Calculated properties

With PET-OMat-S (machine-learned potential), we obtain for Fe3Sn4 (#12) an atomic volume of 19 Å³ per atom.
With HISS, we obtain for Sr2CoO3Cl (#129) (no spin) an atomic volume of 15 Å³ per atom. In experiments on Sr2CoO3Cl (P4/nmm), the volume is 15.22 Å³/atom (diffraction).
With PET-OMAD-S+D3(BJ) (machine-learned potential), we obtain for Ta2SnO6 (#15) (+2% uniaxial strain along [010]) an atomic volume of 13 Å³ per atom. Experiment gives unstrained Ta2SnO6 (Cc) a volume of 12.85 Å³/atom (diffraction).
Calculations on LaYO3 (#221) with HSE06 hybrid DFT yield an atomic volume of 16 Å³ per atom.
Calculations on In5AlP4Sb2 (Cm) (+1% uniaxial strain along [010]) with GGA-PBEsol yield an atomic volume of 28 Å³ per atom.
With PET-OMAD-S (machine-learned potential), we obtain for HfV2SiC4 (#156) (at 16 GPa) an atomic volume of 11 Å³ per atom.
Calculations on TiWMn (I4mm) (-1% biaxial strain in the (110) plane) with mBEEF yield an atomic volume of 14 Å³ per atom.
Calculations on La4Ti3O12 (#148) (at 3 GPa) with GGA-PBEsol yield an atomic volume of 12 Å³ per atom. In experiments on La4Ti3O12 (R-3) at ambient pressure, the volume is 12.33 Å³/atom (diffraction).
Calculations on Sn2Ge3Se5 (Immm) (+1.5% biaxial strain in the (001) plane) with PET-MAD-S 1.6 (machine-learned potential) yield an atomic volume of 25 Å³ per atom.
With GGA-PBEsol, we obtain for Mg2LaTaO6 (R-3) (at 10 GPa) an atomic volume of 12 Å³ per atom.
Calculations on wurtzite InSb (#186) (-2.4% uniaxial strain along [0001]) with SCAN yield an atomic volume of 34 Å³ per atom. Measurements on unstrained InSb (F-43m) find a volume of 33.85 Å³/atom (diffraction).
Calculations on LaNi4In (#65) with r2SCAN meta-GGA yield an atomic volume of 16 Å³ per atom.